DFT results

[SevenNet-l3i5 (machine-learned potential)] Fe5Ni3 in Cmmm, +1.2% biaxial strain in the (100) plane: elastic strain energy = 3.593 meV per atom, average of the two in-plane principal stresses (tension taken as positive) = 4.273 GPa
[HSE06@PBE] monoclinic ordered Mg0.5Zn0.5S in Cm, +2.4% biaxial strain in the (001) plane: calculated electronic band gap = 3.64 eV
[DFT (PBEsol)] hexagonal ZnPbS2 in P-6m2: formation energy from the elements = -0.28 eV/atom
[PBE+D3(BJ)] hexagonal AlB5N6 in P-6m2, at 2 GPa: dilatation ΔV/V = -5.186 %
[DFT (PBE)] rhombohedral nickel monoaluminide (NiAl) in R-3m, -0.8% biaxial strain in the (0001) plane: electronic density of states near the Fermi level (within about 0.2 eV) = 0.416 states/eV per atom, mean magnitude of the group velocity on the Fermi surface = 6.121 10⁵ m/s, elastic strain energy = 1.465 meV per atom, average of the two in-plane principal stresses (tension taken as positive) = -2.319 GPa
[DFT (PBE)] BaSrNb2O6 in Fm-3m, +1% biaxial strain in the (001) plane: electronic density of states near the Fermi level (within about 0.2 eV) = 0.243 states/eV per atom
[DFT (PBEsol)] orthorhombic TiWO4 in Cmmm, +1.5% biaxial strain in the (001) plane: calculated electronic band gap = 0.00 eV
[DFT (PBEsol)] trigonal Nb3Ta3C2N in P3: electronic density of states near the Fermi level (within about 0.2 eV) = 0.329 states/eV per atom
[DFT-LDA] HfCl4 in P2/c, +0.75% biaxial strain in the (001) plane: atomic volume = 24.9 Å³ per atom [experiment: unstrained HfCl4 (P2/c): volume = 27.35 Å³/atom (diffraction)]
[DFT (PBEsol)] tetragonal Mo4Cr2NbHf in P4/mmm, +1% uniaxial strain along [001] (remark: doubtful: the average over energy may be far from the value at the Fermi level itself, and can even change the other way): electronic density of states near the Fermi level (within about 0.2 eV) = 0.697 states/eV per atom
[DFT (PBE)] orthorhombic Al6Mn6Er in Immm: a = 5.109 Å, b lattice parameter = 8.494 Å, cell length c = 8.658 Å
[MACE-MPA-0+D3(BJ) (machine-learned potential)] trigonal ordered GeS1.5Se0.5 in P3m1 (remark: without LO-TO splitting): top zone-centre optical mode = 336 cm-1
[PBE0] hexagonal Ba2KPCl2 in P-6m2: calculated direct band gap = 2.720 eV
[DFT (PBEsol)] monoclinic TaNS in P21/c: formation energy from the elements = -0.99 eV/atom
[DFT-LDA] tetragonal SnCuO2 in P4/nmm: electronic density of states near the Fermi level (within about 0.2 eV) = 0.386 states/eV per atom
[DFT (PBEsol)] hexagonal Bi3Sr5 in P63/mcm, +2.25% uniaxial strain along [1-100], other dimensions held: calculated electronic band gap = 0.00 eV